First-principles data

DFT (r2SCAN) gives Hf6Fe5Ni (C2/m) a lattice constant a of 7.654 Å, a lattice constant b of 13.30 Å and a lattice constant c of 4.431 Å.
DFT (r2SCAN) predicts that Pb4Sn3S6Se (Cm) has a lattice constant a of 14.05 Å, a lattice constant b of 4.198 Å and a lattice constant c of 12.68 Å.
DFT (r2SCAN) predicts that the Ti_{Hf} defect in HfMn (Fd-3m) (site fraction 1/12) (remark: doubtful: the cells may be in different spin or electronic states, so their differences needn't come from the stated change) has a lattice constant a of 11.88 Å, a mean distance from the doped site to its 14 nearest neighbours of 3.066 Å and a change in volume per atom of 9.770 %.
DFT (r2SCAN) predicts that TiNi7 (P-6m2) has a lattice constant a of 4.993 Å and a lattice constant c of 4.062 Å.
DFT (r2SCAN) gives the As_{P} defect in NaAg2PS4 (I-42m) (site fraction 1/4) a lattice constant a of 6.156 Å, a lattice constant c of 9.591 Å, a mean distance from the doped site to its 4 nearest neighbours of 2.184 Å and a change in volume per atom of 1.187 %.
DFT (r2SCAN) gives Na3Ca3AlSb4 (P6_3mc) a lattice constant a of 10.03 Å and a lattice constant c of 7.612 Å. When it is measured, a = 10.012, c = 7.604 Å (200 K, diffraction).
DFT (PBEsol) gives a (110) film of CaLaS2 (about 12 Å thick ({100} on the underlying cubic axes)) a lattice constant a of 5.728 Å, a lattice constant b of 5.745 Å, a mean distance to the nearest neighbour of 2.788 Å and a height between the outermost atoms of 8.811 Å.
DFT (r2SCAN) predicts that the Al_{Si} defect in TaIrSi (F-43m) (site fraction 1/16) has a lattice constant a of 5.923 Å, a mean distance from the doped site to its 4 nearest neighbours of 2.597 Å and a change in volume per atom of 0.300 %.
DFT (r2SCAN) predicts that Fe substituting for Sn in BaAg2SnSe3Te (P1) (1 in 4) has a lattice constant a of 6.707 Å, a lattice constant b of 6.653 Å, a lattice constant c of 6.830 Å, a mean distance from the doped site to its 4 nearest neighbours of 2.460 Å and a change in volume per atom of -3.063 %.
DFT (r2SCAN) gives Ni substituting for Pt (10-fold site) in Pt8Al21 (I41/a) (1 in 16) a lattice constant a of 12.94 Å, a lattice constant c of 10.66 Å, a mean distance from the doped site to its 10 nearest neighbours of 2.589 Å and a change in volume per atom of -0.600 %.
DFT (r2SCAN) gives Ca3Mn2O7 (Cmc2_1) (remark: not the ground state) a lattice constant a of 19.31 Å, a lattice constant b of 5.241 Å and a lattice constant c of 5.248 Å. As measured, it has a = 5.242, b = 5.24, c = 19.354 Å (Ruddlesden-Popper n=2, polar orthorhombic A2_1am, ceramic, 207 K, A2_1am setting, powder XRD, on the paper's own axes).
DFT (PBEsol) predicts that the Mn_{Co} defect (site 5 of 7) in Co7Ni2Cu (P3m1) (with 14.3% manganese) has a lattice constant a of 2.457 Å, a lattice constant c of 19.97 Å, a mean distance from the doped site to its 12 nearest neighbours of 2.431 Å and a change in volume per atom of -0.428 %.